Calculated properties

Ag2 Cu3 In1 [Cm] | SevenNet-l3i5 (machine-learned potential) | enthalpy of formation 0.1 eV/atom
Cu6 Ni1 Ru2 [Immm] | PET-OMat-S (machine-learned potential) | enthalpy of formation 0.2 eV/atom
C1 Ge2 Si5 [Cm] | DFT (PBEsol) | enthalpy of formation 0.3 eV/atom
In2 S3 Te2 [C2/m] | PET-MAD-S 1.6+D3(BJ) (machine-learned potential) | enthalpy of formation -0.4 eV/atom
Al1 In1 Sc1 [P-6m2] | HSE06 hybrid DFT (remark: doubtful: it includes the strain energy of another functional's geometry) | enthalpy of formation -0.4 eV/atom
Co1 Hf1 Rh1 Sc1 [F-43m] | MACE-MPA-0 (machine-learned potential) | enthalpy of formation -0.7 eV/atom
pyrite-type SnN2 | PET-MAD-S 1.6 (machine-learned potential) | enthalpy of formation 0.3 eV/atom
Cu1 La4 O7 [C2/m] | r2SCAN meta-GGA | enthalpy of formation -3.2 eV/atom
Ba2 I1 P1 [R-3m] | MACE-MPA-0 (machine-learned potential) | enthalpy of formation -1.5 eV/atom
Hf2 S3 Se4 Ta2 Te1 [Cm] | rev-vdW-DF2 | enthalpy of formation -1.1 eV/atom
Ag1 As2 Cu1 O4 [P1] | MACE-MPA-0 (machine-learned potential) | enthalpy of formation -0.9 eV/atom
Bi1 Ge2 Sb3 Te8 [Pm], 2D form, 1-layer-thick film | optB88-vdW (remark: doubtful: it includes the strain energy of another functional's geometry) | enthalpy of formation -0.1 eV/atom
Ag1 Cl6 K1 Ru1 [P312] | DFT (PBEsol) | enthalpy of formation -0.9 eV/atom
Ge1 Ir1 [Pnma] | r2SCAN meta-GGA | enthalpy of formation -0.3 eV/atom; vs expt.: formation enthalpy -66.2 kJ/mol (by direct synthesis calorimetry)
Bi2 Ca1 Li2 Na2 [R-3m] | PET-OMAD-S (machine-learned potential) | enthalpy of formation -0.6 eV/atom
Ag5 Ti2 [I4/mmm] | HSE06 hybrid DFT (remark: doubtful: it includes the strain energy of another functional's geometry) | enthalpy of formation 0.0 eV/atom
P1 Sb2 Y3 [I4/mmm] | MACE-MPA-0 (machine-learned potential) | enthalpy of formation -1.3 eV/atom
Al3 Ni1 Pt1 Rh1 [I4/mmm] | HSE06 hybrid DFT | enthalpy of formation -1.1 eV/atom
demicheleite-(Cl) (BiSCl) | rev-vdW-DF2 | enthalpy of formation -0.8 eV/atom; vs expt.: formation enthalpy -207.5 kJ/mol (powder, 298 K, decomposition pressure measurements)
C3 Nb2 Ta2 [R-3m] | optB88-vdW (remark: doubtful: it includes the strain energy of another functional's geometry) | enthalpy of formation -0.6 eV/atom
Br2 Cs1 H1 [I4/mcm] | WC | enthalpy of formation -1.4 eV/atom
TaWAs2 [Amm2] | DFT (PBEsol) | enthalpy of formation -0.2 eV/atom
Bi1 La2 Te1 [I41/amd] | DFT (PBEsol) | enthalpy of formation -1.4 eV/atom
Al2BP2As [I-4m2] | DFT (PBEsol) | enthalpy of formation -0.2 eV/atom
CaZnPH [R-3m] | r2SCAN meta-GGA | enthalpy of formation -0.8 eV/atom
Ca1 Pd4 Zn2 [I4/mmm] | optB88-vdW (remark: doubtful: it includes the strain energy of another functional's geometry) | enthalpy of formation -0.5 eV/atom
C2 N1 P3 Zn2 [Cc] | HSE06 hybrid DFT | enthalpy of formation 0.4 eV/atom
Au2 F8 Mg1 [C2/m] | rVV10 | enthalpy of formation -1.8 eV/atom
Ag1 Al3 Ti2 [P3m1] | rVV10 (remark: doubtful: it includes the strain energy of another functional's geometry) | enthalpy of formation -0.1 eV/atom
TmFe2Si2 [I4/mmm] | MS-B86bl (remark: doubtful) | enthalpy of formation -0.5 eV/atom
Cu2 Hf2 Pd1 [P4/mbm] | r2SCAN+SOC (remark: doubtful: it includes the strain energy of another functional's geometry) | enthalpy of formation -0.3 eV/atom
C4 Mo1 Ta3 [Pm-3m] | RPA@r2SCAN | enthalpy of formation -0.5 eV/atom